Simulation summary

r2SCAN+SOC predicts that V_{Ga}^{×} in Ga2La2Sn (P4/mbm, no. 127) (30-atom cell) has a density of states within about 0.4 eV of the Fermi level of 0.581 states/eV per atom. hybrid DFT (HSE06) gives AlAu6Pd2(110) (C2/m, no. 12) (5.8 Å film) (remark: doubtful: it includes the strain energy of another functional's geometry) a surface energy of 1.05 J/m2. LC-ωPBE gives MoO10TiV2 (P4, no. 75) a computed widest gap near the Fermi level of 7.959 eV and a computed gap between filled and empty levels of 7.959 eV. PET-OMat-S (machine-learned potential) gives Ni3Si (Pm-3m) an energy of formation of -0.45 eV/atom. In the lab, Ni3Si (Pm-3m) shows a formation enthalpy of -0.386 eV/atom (298 K). DFT (r2SCAN) gives Hg_{Ga} (site 2 of 3) in Fe6Ga6Sc (C2/m, no. 12) (1 in 12) a density of states within about 0.4 eV of the Fermi level of 0.487 states/eV per atom, a spin polarisation near the Fermi level of -3.88 %, a net spin moment of the cell of 25.53 μB and a largest spin moment on one atom of 2.499 μB. SOGGA11 gives CrCu2Se4Si (Fmm2, no. 42) a density of states within about 0.4 eV of the Fermi level of 0.349 states/eV per atom, a spin polarisation near the Fermi level of 95.82 % and a largest spin moment on one atom of 3.641 μB. DFT (PBEsol) predicts that AsCa2PSn2(110) (P4mm, no. 99) (5.9 Å film) (remark: doubtful) has a density of states within about 0.2 eV of the Fermi level of 0.388 states/eV per atom. HISS gives AsBa2PRu2 (Imma, no. 74) a computed band gap of 0.00 eV. DFT (PBEsol) predicts that Cd_{Cu} in AgCuScY (P4mm, no. 99) (1 in 8) has a substitution energy of 0.02 eV. MACE-MPA-0 (machine-learned potential) predicts that Ag6GeO8S (I4_1/amd, no. 141) has a volume of 14.7 Å³/atom. In experiments on Ag6GeO8S (I41/amd), the volume is 14.42 Å³/atom (diffraction). DFT (LDA) gives Br6CdInTl (P312, no. 149) (remark: doubtful: it includes the strain energy of another functional's geometry) an energy of formation of -1.10 eV/atom. HISS gives the (100) surface of LaIr2GeSi (I4mm) (8.3 Å film) a density of states within about 0.2 eV of the Fermi level of 0.248 states/eV per atom. DFT (r2SCAN) predicts that a neutral Ag-on-Sc antisite in Sc2AgGa (P4/mmm) (32-atom cell) has a density of states within about 0.4 eV of the Fermi level of 0.657 states/eV per atom. DFT (PBEsol) gives BRh3Sn (P4/mbm, no. 127) (remark: without LO-TO splitting) a top optical phonon of 657 cm-1. MS-B86bl predicts that a neutral Fe vacancy in Fe12PtPd3 (Im-3m) (32-atom cell) has a density of states within about 0.4 eV of the Fermi level of 0.872 states/eV per atom, a spin polarisation near the Fermi level of -64.28 %, a net spin moment of the cell of 68.12 μB and a largest spin moment on one atom of 2.900 μB. hybrid DFT (HSE06) predicts that O4TaW(100) (Pmn2_1, no. 31) (5.5 Å film) has an ionization energy of 4.53 eV. PET-MAD-S 1.6 (machine-learned potential) gives a neutral Nb vacancy (site 3 of 3) in Nb3Mo3CN5 (P3m1) (48-atom cell, from the pure elements) a defect formation energy of 1.04 eV. hybrid DFT (HSE06) gives a (11-20)-oriented film of CuIn2Ni2 (about 8 Å thick (on the ordered crystal's own axes), with Ag for the outermost In) a work function of 4.31 eV. DFT (r2SCAN) gives Hf4MoPd3 (P4/mmm, no. 123) a density of states within about 0.4 eV of the Fermi level of 0.814 states/eV per atom. hybrid DFT (HSE06) gives Zr_{Ag} (site 1 of 2) in Ag3PS4 (Pmn2_1, no. 31) (1 in 12) a lattice constant a of 7.648 Å, a lattice constant b of 6.804 Å, a lattice constant c of 6.897 Å, a mean distance from the doped site to its 4 nearest neighbours of 2.484 Å and a change in volume per atom of 1.986 %. MACE-MPA-0 (machine-learned potential) predicts that Al5CuMn4 (P4/mmm, no. 123) (remark: without LO-TO splitting) has a top optical phonon of 303 cm-1. DFT (PBEsol) gives CoPdTi4(110) (P4/mmm, no. 123) (8.5 Å film) a density of states within about 0.2 eV of the Fermi level of 1.129 states/eV per atom and a largest spin moment on one atom of 0.000 μB. optB88-vdW predicts that a neutral Y-on-Sn antisite in La2YSn (P4/mmm) (32-atom cell, from the pure elements) (remark: doubtful: it includes the strain energy of another functional's geometry) has a defect formation energy of 2.44 eV. DFT (PBEsol) predicts that Cd4SSe3Te2Zn2 (Cm, no. 8) has an energy of formation of -0.46 eV/atom.